* cadmium zinc sulfide Cd6ZnS7 (space group P1), neutral V_{S} (site 6 of 7), 28-atom cell, from the pure elements: DFT-PBEsol ΔEf 2.66 eV
* indium aluminum nitride InAl3N4 (space group P3m1), neutral V_{N} (site 2 of 4), 32-atom cell, from the pure elements: DFT-PBEsol ΔEf 4.52 eV
* ZrHfSe2Te2 (space group P-3m1), In_{Hf}, 1 in 4: r²SCAN+D3(BJ) cell parameter a 3.880 Å, unit-cell edge length c 13.06 Å, mean distance between the dopant and its 6 nearest neighbours 2.941 Å, atomic volume change ΔΩ/Ω0 1.613 %
* PdAg3 (space group P-6m2), (11-20) surface, 7.0 Å film: EAM (force field) specific surface energy 1.21 J/m2
* Hg6SSe2Te3 (space group P3m1), neutral Hg_{Se} (site 2 of 2), 36-atom cell, from the pure elements: WC (remark: doubtful: it includes the strain energy of another functional's geometry) ΔEf 2.78 eV
* intermetallic Ni3Cd2Sn2 (space group C2/m): PET-OMat-S (machine-learned potential) lowest q = 0 optical phonon frequency ν_opt (minus sign if imaginary) 69.35 cm-1
* intermetallic PtAuIn4 (space group R-3m): DFT (r2SCAN) (remark: doubtful: it includes the strain energy of another functional's geometry) formation energy from the elements -0.45 eV per atom
* Al (space group Fm-3m), neutral Al vacancy, 27-atom cell, from the pure elements: MEAM (force field) ΔEf 0.69 eV; vs experiment: Al (Fm-3m): vacancy formation energy 0.66 eV (by positron annihilation)
* Sb2SeTe2 (space group R3m), ultrathin sheet, 2 layers: PBE+D3(BJ) average nearest-neighbor distance 2.951 Å, vertical distance between the top and bottom atoms 17.04 Å, avg. interlayer spacing 9.787 Å
* ZrHfSi2O8 (space group P-4m2), N_{O} (site 1 of 4), 12.5% N: DFT-PBEsol net spin magnetization integrated over the cell 1 μB, largest atomic spin magnetic moment 0.529 μB
* wurtzite InSb (space group P63mc), (10-10) surface, 8.0 Å film: HSE06+D3(BJ) valence band maximum below the vacuum level 4.93 eV; vs experiment: InSb (F-43m): ionisation energy 4.9 eV
* titanium nickel silicide Ti3NiSi4 (space group Pm): DFT-PBE average DOS within approximately ±0.4 eV of the Fermi level 0.572 states/eV per atom
* MgCdCl4 (space group C2/m), Sb substituting for Cd, 1 in 6: PBE+D3(BJ) cell parameter a 11.84 Å, length of lattice vector b 3.723 Å, unit-cell edge length c 6.669 Å, mean distance between the dopant and its 6 nearest neighbours 2.833 Å, atomic volume change ΔΩ/Ω0 1.828 %
* vanadium chromium telluride VCrTe3 (space group R-3): DFT-PBE theoretical density 6.422 g cm⁻³, average nearest-neighbor distance 2.745 Å, cell parameter a 6.852 Å, unit-cell edge length c 18.53 Å, mean separation ⟨d⟩ between vanadium and its 6 closest neighbors 2.767 Å, mean separation ⟨d⟩ between chromium and its 6 closest neighbors 2.755 Å
* MoCrCN (space group P3m1): DFT-PBE (remark: doubtful) bulk modulus B 339 GPa
* LiCuO (space group I4/mmm), (110) surface, 12.0 Å film: DFT-PBEsol electron affinity 2.39 eV
* Al2NP (space group R3m), (11-20) facet, 6.9 Å film: hybrid DFT (HSE06) electron affinity 3.50 eV
* corundum-type Ti2O3 (space group R-3c), (0001) facet, 7.0 Å film: DFT-PBEsol (remark: doubtful: it includes the strain energy of another functional's geometry) specific surface energy 1.79 J/m2
* SiGe2P4 (space group P2_1/m): optB86b-vdW (remark: doubtful: it includes the strain energy of another functional's geometry) formation energy from the elements 0.22 eV per atom
* BiCa6SiN2 (space group Fm-3m): DFT (r2SCAN) cell parameter a 9.665 Å
* Hf5C2N3 (space group C2/m), Se substituting for N (site 2 of 2), 1 in 9: SevenNet-0 (machine-learned potential) ΔE_sub 3.18 eV
* CsCNS (space group Pnma), (100) facet, 4.0 Å film: DFT-PBEsol valence band maximum below the vacuum level 5.88 eV
* Hf5CN4 (space group R-3m), O_{N} (site 1 of 2), 8.33% O: DFT-PBE average DOS within approximately ±0.4 eV of the Fermi level 0.268 states/eV per atom
* hcp Sc (space group P6_3/mmc): TPSS average DOS within approximately ±0.4 eV of the Fermi level 1.753 states/eV per atom